First-principles data

Ni2FeO4 (Fd-3m, No. 227) was studied in PBEsol, where its lowest principal resistivity ρ_min at 300 K (phonon scattering only) equals 316.43 micro-ohm cm, its average current spin polarisation with electron–phonon scattering alone equals -100 %, its unsigned mean current spin polarisation with phonon scattering alone equals 100 % and its phonon-limited current spin polarization P, maximized over direction equals 100 %.
Within HSE06, InSBr (Pmmn, No. 59) is found to have a computed minimum direct band gap of 2.78 eV, a ρ_calc of 4.10 g/cm^3 and an energy relative to the most stable decomposition products of 14 meV/atom.
Within Boltzmann equation in PET-MAD, on a structure that the potential relaxed and DFT didn't, ScAuSn (F-43m, No. 216) (temperature: 300) is found to have a coherence fraction κ_C/κ_L at 300 K (MLIP, BTE) of 0.82 %, a fraction of the scattering of heat-carrying phonons arising from four-phonon (4ph) processes at 300 K in a Boltzmann transport calculation with a machine learning interatomic potential (MLIP) of 5.6 %, a phonon MFP at 50% of cumulative κ_L at 300 K from the Boltzmann transport equation with an MLIP of 157.6 nm, an a-axis lattice thermal conductivity at 300 K (BTE, machine-learned potential) of 11.71 W/mK, a BTE-calculated LTC along the b axis at 300 K using a machine-learning force field (MLFF) of 11.71 W/mK and a κ_ph ∥ c (300 K, BTE, ML potential) of 11.71 W/mK. In experiments on it, the thermal conductivity is 11 W/(m K) (polycrystal, 295 K, less the electrons' part, flash diffusivity with Dulong-Petit heat capacity).
Within r2SCAN, CaDy14ZrSe6S18 (C2, No. 5) is found to have a ΔE_f of -2.3 eV atom⁻¹.